DFT results

PBE predicts that HfZr2Pb3O9 [Amm2, #38] has a calculated bandgap energy of 2.69 eV.
MACE-MPA-0 (machine-learned potential) predicts that ZnHg3S2Se2 [P3m1, #156] has a second-order elastic constant C44 of 11.85 GPa, a Poisson's ratio ν_H in the Hill approximation of 0.366, a longitudinal acoustic velocity (polycrystalline average) of 2.989 km/s, a transverse elastic wave velocity in the polycrystal of 1.374 km/s and a Debye temperature from elastic wave velocities of 153.5 K.
PBE gives NbZr2SiO8 [I-4] (remark: doubtful: it includes the strain energy of another functional's geometry) an E_f of -2.91 eV per atom.
LDA gives wurtzite boron monophosphide an energy relative to zinc blende of 11.96 meV per atom.
PBE+D3(BJ) predicts that AuO2 [Cmcm] (-1.6% uniaxial strain along [100]) has a lattice parameter a of 2.993 Å, a length of lattice vector b of 10.87 Å, a length of lattice vector c of 5.144 Å, a D_calc of 9.087 g/cc, a mean distance to the closest neighbouring atom of 1.977 Å and a distance from oxygen to the closest atom in its first coordination shell of 1.976 Å.
GLLB-SC gives a freestanding sheet of dibismuth tritelluride (+3% uniaxial strain along the shortest lattice vector, other dimensions fixed) a calculated bandgap energy of 1.59 eV.
LDA predicts that GeSc2S2Te2 [R3m, #160] has a density of states within about 0.2 eV of the Fermi energy of 0.924 states/eV per atom.
PBEsol predicts that Sn3GaHf5 [P63/mcm, #193] (uniaxial strain ε = -0.5% along [1-100]) has a lattice parameter a of 8.509 Å, a length of lattice vector c of 5.760 Å, a D_calc of 12.08 g/cc, a mean distance to the closest neighbouring atom of 2.814 Å, a distance from tin to the closest atom in its first coordination shell of 2.926 Å and a d_max from Sn to its first coordination shell of 3.621 Å. In the lab, unstrained Sn3GaHf5 (P63/mcm) shows a = 8.556, c = 5.786 Å (single crystal, single-crystal X-ray diffraction).
PBEsol predicts that a freestanding sheet of AsNbTe4 has a density of states within about 0.2 eV of the Fermi energy of 0.481 states/eV per atom.
PBEsol predicts that aluminium has a density of states within about 0.2 eV of the Fermi energy of 0.412 states/eV per atom.
AM05 predicts that CrVP8 [C2, #5] has a density of states within about 0.2 eV of the Fermi energy of 0.297 states/eV per atom.
PBE gives B2 FeCo [Pm-3m, #221] (at 10 GPa) a density of states within about 0.2 eV of the Fermi energy of 0.752 states/eV per atom, a mean magnitude of the group velocity on the Fermi surface of 3.732 10⁵ m/s, a spin polarization near the Fermi level of -58.39 %, a maximum local spin moment of 2.733 Bohr magnetons, a direction-averaged Drude plasma frequency of 6.408 eV and a bulk resistivity × MFP, directional mean of 7.149 10⁻¹⁶ Ω m². In experiments on FeCo (CuZn type, Pm-3m) at ambient pressure, the ordered moment is 3 μB (for Fe, ordered state).
PBE predicts that α-NiS [P63/mmc] (-0.75% uniaxial strain along [1-100]) has an average transverse strain of 0.313 %.
r2SCAN+D3(BJ) predicts that lutetium monosulfide [F-43m, #216] has a mean atomic volume of 25.7 Å³/atom. Experiment gives LuS (Fm-3m) a volume of 18.85 Å³/atom (diffraction).
PBEsol gives ordered Zr0.5Ti0.5O2 [P-4m2, #115] (at 5 GPa) (remark: without LO-TO splitting) a highest optical phonon frequency at Γ of 692 1/cm. As measured, Zr0.5Ti0.5O2 (zirconium titanate, Zr/Ti disordered, Pbcn) at ambient pressure has a highest zone-centre phonon of 790 cm⁻¹ (powder, Raman spectroscopy).
PBE+rVV10L gives SnZnO2 [P4mm, #99] (remark: doubtful) a harmonic mean of the directional hole effective masses of 1.282 m_0.
PET-OMAD-S (machine-learned potential) predicts that Ba2TiSnO6 [Fm-3m] (+2.25% biaxial strain in the (110) plane) has an E(ε) − E(0) of 13.01 meV per atom and a ⟨σ_∥⟩ (tension positive) of 6.696 GPa.
PBEsol gives MoTiNa2O6 [R3, #146] (+3% biaxial strain in (0001), no Poisson relaxation) (remark: doubtful) a harmonic mean of the directional hole effective masses of 4.718 m_0.
PBEsol+SOC predicts that Al2AsSb [P4/mmm] has a density of states within about 0.2 eV of the Fermi energy of 0.491 states/eV per atom and a mean magnitude of the group velocity on the Fermi surface of 6.466 10⁵ m/s.
PBEsol predicts that antiperovskite ZnFe3N has a net spin moment of 0.90 μB/atom. In experiments on it, the saturation moment per atom is 0.9576 μB (5 K, magnetometry).
LDA predicts that ordered Ta0.5Nb0.5C [R-3m, #166] ((0001) biaxial strain, ε = -0.5%) has a density of states within about 0.2 eV of the Fermi energy of 0.330 states/eV per atom, a mean magnitude of the group velocity on the Fermi surface of 7.694 10⁵ m/s, an E(ε) − E(0) of 1.095 meV per atom and a ⟨σ_∥⟩ (tension positive) of -3.225 GPa.
PBEsol gives PdNiMn2 [Pmmm, #47] (lattice parameters set to Mn2PtPd values) a net spin moment of 0.00 μB/atom.
PBE predicts that β-disodium disulfide [P63/mmc, #194] (uniaxial strain ε = -0.5% along [0001]) has a min. optical phonon freq. at Γ (imag. as negative) of 67.53 1/cm.
PBE gives PbZnSe2 [P4mm, #99] (lattice parameters set to ZnPbS2 values) a density of states within about 0.2 eV of the Fermi energy of 0.231 states/eV per atom and a mean magnitude of the group velocity on the Fermi surface of 5.878 10⁵ m/s.
PBEsol gives wurtzite zinc(II) sulfide [P63mc, #186] (initial structure: wurtzite) a mean atomic volume of 19.2 Å³/atom. When it is measured, the volume is 19.81 Å³/atom (diffraction).
PBEsol gives Ag3Ni3Sn2 [P-6m2] a density of states within about 0.2 eV of the Fermi energy of 0.596 states/eV per atom.
r²SCAN predicts that SiGe [I-4m2] has a calculated bandgap energy of 0.67 eV. Experiment gives Si0.5Ge0.5 (alloy, amorphous) an optical gap of 1.43 eV (film, hydrogenated a-Si,Ge:H, about 50 at.% Ge, magnetron sputtered, Tauc plot).
PBE0@PBE gives Mg3B2O6 [Pnnm, #58] a calculated min. direct gap of 8.382 eV.
GW (G0W0 from PBE) gives InAlO3 [R3m] (on the lattice of GaAlO3) a calculated min. direct gap of 1.900 eV.
BLYP predicts that W3Mo3Co7 [R3m] (on the lattice of Nb3Mo3Co7) has a density of states within about 0.4 eV of the Fermi energy of 1.134 states/eV per atom, a spin polarization near the Fermi level of -4.35 % and a maximum local spin moment of 0.834 Bohr magnetons.
PBE+D3(BJ) predicts that Ga2TeSe [P-6m2] (P-6m2 order with 5% unlike pairs) has a conduction-band effective mass of 0.10 m_0.
PET-OMat-S (machine-learned potential) predicts that MgNiS2 [Fd-3m] has a Voigt–Reuss–Hill shear modulus of 51.96 GPa, a polycrystalline Young's modulus (Hill) of 128.3 GPa, a second-order elastic constant C11 of 157.4 GPa, a second-order elastic constant C12 of 42.27 GPa and a second-order elastic constant C44 of 48.52 GPa.